{"formula": "boron nitride", "sg": "F-43m", "case": "biaxially strained by +3% in the (110) plane, cell otherwise fixed", "xc": "HSE06@PBE", "calculated band gap [eV]": 5.6, "measured": "unstrained BN (cubic, F-43m): band gap = 6.0 eV (uncertainty 0.5 eV, X-ray emission spectra)"}
{"formula": "zinc-blende SiGe", "sg": "F-43m", "case": "-1.5% biaxial strain in the (001) plane", "xc": "GW (G0W0@PBE)", "calculated band gap [eV]": 0.8, "measured": "Si0.5Ge0.5 (alloy, amorphous): optical gap = 1.45 eV (film, hydrogenated a-Si,Ge:H, about 50 at.% Ge, glow discharge, Tauc plot)"}
{"formula": "AlBaGeH", "sg": "P3m1", "case": "biaxially strained by -1% in the (0001) plane", "xc": "HSE06@PBE", "calculated band gap [eV]": 1.3}
{"formula": "zinc-blende BP", "sg": "F-43m", "case": "-1% uniaxial strain along [111]", "xc": "PBE", "calculated band gap [eV]": 1.1, "measured": "unstrained BP (adamantine, F-43m): band gap = 2.0 eV (300 K)"}
{"formula": "AlGa2N3", "sg": "P-3m1", "xc": "GW (G0W0@PBE)", "calculated band gap [eV]": 2.7, "measured": "AlGa2N3 (alloy, P63mc): band gap = 4.09 eV (film, photoluminescence peak)"}
{"formula": "pyrite iron disulfide", "case": "pressurized to 20 GPa", "xc": "GLLB-SC", "calculated band gap [eV]": 1.3}
{"formula": "Al2InAs2Sb", "sg": "I-4m2", "xc": "rSCAN", "calculated band gap [eV]": 1.1}
{"formula": "antifluorite potassium hexachloroplatinate", "xc": "HSE06@PBE", "calculated band gap [eV]": 3.1}